First-principles data

formula	space group	system	theory	remark	result	expt.
ordered Si$_{0.5}$Ge$_{0.5}$	Iba2, No. 45	(001) in-plane biaxial strain of +2.4%	MACE-MPA-0 (machine-learned potential)	-	elastic strain energy 9.422 meV/atom; mean in-plane stress (negative in compression) 3.079 GPa	-
W$_{2}$CuPt	Pmm2, No. 25	-	PBEsol	-	cell volume per atom 14 Å³/atom	-
Sr$_{2}$PtTeO$_{6}$	I4/m, No. 87	-	PBE	-	heat of formation -1.7 eV per atom	-
InGaPSb	Pmm2, No. 25	(001) in-plane biaxial strain of -1.6%	CHGNet 0.3.0 (machine-learned potential)	doubtful: it relaxed to a cell whose proportions differ from the given one's by over 8%	elastic strain energy 1.414 meV/atom; mean in-plane stress (negative in compression) -0.465 GPa	-
GeSc$_{2}$SeTe$_{3}$	Imm2, No. 44	(100) in-plane biaxial strain of -2.25%	PBEsol	-	a 5.732 angstrom; unit cell dimension b 5.603 angstrom; c 11.21 angstrom; mass per unit volume 5.758 g/cm^3; mean NN distance 2.752 angstrom; shortest bond length from Sc to its first coordination sphere 2.661 angstrom	-
Ta$_{2}$NbCN$_{2}$	Cm, No. 8	67% unlike-species pairs, Cm ordering	PET-OMat-S (machine-learned potential)	-	cell volume per atom 12 Å³/atom	-
cubic SrTiO3	Pm-3m	+1% uniaxial strain along [001]	rigid-ion Morse (force field)	without LO-TO splitting	top zone-centre optical mode 690 1/cm	unstrained SrTiO3 (cubic perovskite, Pm-3m): highest zone-centre phonon 546 cm⁻¹ (earlier experimental reports)
InGa2N3	Cm	Cm order with 44% unlike pairs	PBEsol	-	cell volume per atom 13 Å³/atom	-
Ti$_{2}$CuNiAl$_{8}$	P4/mmm, No. 123	-	r²SCAN	doubtful	cell volume per atom 18 Å³/atom	-
AgCuPtSn	F-43m, No. 216	-	MACE-MPA-0 (machine-learned potential)	without LO-TO splitting	top zone-centre optical mode 150 1/cm	-
HfRe$_{2}$	P6$_{3}$/mmc, No. 194	-	rev-vdW-DF2	-	cell volume per atom 17 Å³/atom	-
MgO	Fm-3m	-	PBE	-	hole eff. mass (directional harmonic avg.) 0.860 m₀	-
HfZr$_{2}$SnO$_{8}$	I-4, No. 82	-	MACE-MPA-0+D3(BJ) (machine-learned potential)	-	cell volume per atom 12 Å³/atom	-
Mg$_{3}$NiC$_{4}$	Immm, No. 71	-	PBEsol	-	electronic DOS in a window of about ±0.2 eV centered on the Fermi energy 0.334 states/eV per atom	-
GaB5As6	Pmm2	-	LDA	-	calculated bandgap energy 0.3 eV	-
Li$_{4}$MnCo$_{3}$O$_{8}$	R-3m, No. 166	-	CHGNet 0.3.0 (machine-learned potential)	-	cell volume per atom 8 Å³/atom	-